First-principles data

r2SCAN run on cementite (Fe3C), uniaxially strained by +2% along [001] finished: electronic DOS in a window of about ±0.4 eV centered on the Fermi energy = 0.628 states/eV per atom, spin polarization P close to the Fermi level = -46.81 %, maximum spin magnetic moment on a single atom = 2.428 Bohr magnetons
HSEsol run on Ba2ScTaO6 (P4/mmm), P4/mmm order with 33% unlike pairs finished: calculated E_gap = 2.32 eV; vs lab value: Ba2ScTaO6 (Fm-3m): band gap 4.66 eV (powder, diffuse reflectance)
LDA run on Cd6S3Se2Te (Cm), +1% strain along [100], no Poisson relaxation finished: strain-induced change in total energy = 0.512 meV per atom, σ_uniaxial (tensile > 0) = 0.851 GPa
PBEsol run on TaVSe5 (I4mm), at 4 gigapascals finished: a = 6.591 Å, unit-cell parameter c = 10.54 Å, mass density = 4.548 g/cm^3, ⟨d_NN⟩ = 2.276 Å, minimum first-shell coordination distance d_min of Ta = 2.304 Å, longest Ta–X distance (X = first-shell neighbor) = 2.416 Å
LDA run on PtPdSi2 (Cc) finished: atomic volume = 14.5 A^3/atom
HSE06 run on Ba2TiSnO6 (Amm2), uniaxially strained by +1.6% along [100] finished: calculated E_gap = 3.67 eV
PBEsol+D3(BJ)-ATM run on rock-salt MgS (Fm-3m), at 10 GPa finished: average ε_∞ = 5.602, long-wavelength index of refraction (isotropic average) = 2.367, signed birefringence (n_ε − n_ω) = 0.000; vs lab value: MgS (B1, Fm-3m) at ambient pressure: refractive index 2.271 (at 589 nm); MgS (rock-salt, Fm-3m) at ambient pressure: electronic permittivity 5.11
PBE run on HfZrSiGeO8 (I-4), +1.12% shear deformation between [110] and [001] finished: ⟨d_NN⟩ = 1.799 Å, minimum first-shell coordination distance d_min of Ge = 1.786 Å, longest Ge–X distance (X = first-shell neighbor) = 1.787 Å
r2SCAN+rVV10 run on PtSe2 (P63/mmc) finished: density of states at the Fermi level = 0.491 states/eV per atom
LDA run on SnZnSSe (Pmc2_1) finished: atomic volume = 24.7 A^3/atom
PBE run on MgTe (P6_3mc) finished: effective mass of electrons = 0.17 mₑ
PBE run on InSn (P6_3/mmc) finished: electronic DOS in a window of about ±0.2 eV centered on the Fermi energy = 0.525 states/eV per atom, mean Fermi velocity ⟨v_F⟩ = 10.01 10⁵ m/s
LDA run on B2 NiAl (Pm-3m) finished: electronic DOS in a window of about ±0.2 eV centered on the Fermi energy = 0.395 states/eV per atom, mean Fermi velocity ⟨v_F⟩ = 7.269 10⁵ m/s
r2SCAN run on W3Ge2Si4 (Cm) finished: minimum first-shell coordination distance d_min of W = 2.574 Å, longest W–X distance (X = first-shell neighbor) = 2.709 Å
LDA run on ScTaO4 (P21) (remark: doubtful: it includes the strain energy of another functional's geometry) finished: ΔE_f = -3.69 eV atom⁻¹
LDA run on Pt3NiSi4 (Pm) finished: atomic volume = 14.0 A^3/atom